Computed values

According to HSE06+D3(BJ), SbPO2F6 (P-1) has a bulk modulus of 11 GPa.
According to PBEsol, SiP (No. 107) has a volume of 15.7 Å³ per atom. As measured, SiP (Cmc21) has a volume of 20.64 Å³/atom (293 K, diffraction).
At the r2SCAN+D4 level, KNaO6At2 (No. 146) (remark: doubtful: it includes the strain energy of another functional's geometry) shows a formation energy of -1.13 eV per atom.
According to DD-RSH-CAM, CaMg2CdO4 (No. 65) (-1.5% (001) biaxial strain) has a calculated band gap of 5.39 eV.
At the LDA level, Sc2RuNi (P4/mmm) shows a calculated band gap of 0.00 eV.
At the BLYP level, Ca2BiSbO6 (No. 12) (remark: doubtful: it includes the strain energy of another functional's geometry) shows a formation energy of -2.09 eV per atom.
At the HSE06 level, InAl4AsSb4 (No. 160) (remark: without LO-TO splitting) shows a highest zone-center phonon of 362 cm⁻¹.
According to HSE03, Hf4Ta4SiGe3 (Amm2) has a density of states within about 0.4 eV of the Fermi level of 0.378 states/eV per atom.
At the HISS level, AgCu2 (No. 140) shows a density of states within about 0.2 eV of the Fermi level of 0.213 states/eV per atom.
At the rVV10 level, Sn2TeSe4S2 (No. 5) shows a volume of 26.6 Å³ per atom.
At the PBEsol level, LiN3 (No. 12) shows a mean electronic relative permittivity of 2.927 and a long-wavelength refractive index (mean over directions) of 1.711.
According to HSE06, akimotoite (MgSiO3) (R-3) (+1.5% uniaxial strain along [0001]) has a calculated band gap of 8.05 eV. Experiment gives unstrained MgSiO3 (enstatite, Pbca) a band gap of 8.8 eV (300 K, normal-incidence specular reflectance).
According to r2SCAN, CaAl2S4 (No. 97) (remark: doubtful) has an electron effective mass of 0.56 electron masses.
At the r2SCAN+D4 level, Rh2O3(II)-type In2O3 (uniaxially strained by +1.5% along [010]) (remark: without LO-TO splitting) shows a highest zone-center phonon of 620 cm⁻¹. As measured, unstrained In2O3 (cubic bixbyite, Ia-3) has a highest zone-centre phonon of 636.2 cm⁻¹ (single crystal, 10 K, Raman spectroscopy).
According to PET-MAD-S 1.6 (machine-learned potential), ZnAlAsS (R3m) has a formation energy of -0.82 eV per atom.
At the AM05 level, cubic BAs (No. 216) shows a volume of 13.6 Å³ per atom. In experiments on BAs (F-43m), the volume is 13.63 Å³/atom (diffraction).